Calculated properties

compound; symmetry; experiment; method; result
CsScBr3; P63/mmc; -; HSE06; calculated band gap 0.00 eV
Cs2NaLuCl6 double perovskite; Fm-3m; -; r2SCAN0; volume 30.3 Å³/atom
BaNbO3; P63/mmc, no. 194; -; r2SCAN; calculated least direct gap 0.10 eV
silica; F-43m, no. 216; SiO2 (P42/mnm): optical gap 8.75 eV (single crystal, 290 K, optical absorption threshold); PBE; calculated least direct gap 5.92 eV
chalcopyrite zinc silicon arsenide; I-42d, no. 122; -; PBEsol; magnetic moment 0.00 μB/atom
Ir2CdB2; Fddd, no. 70; -; PBE; "density 12.16 g/cm³; cohesive energy 5.78 eV/atom; states at Fermi level 0.14 per eV per atom"
Cs2FeO3; C2/c, no. 15; -; r2SCAN+U; volume 19.4 Å³/atom
lithium metasilicate; Cmc21, no. 36; -; r2SCAN0; calculated band gap 8.48 eV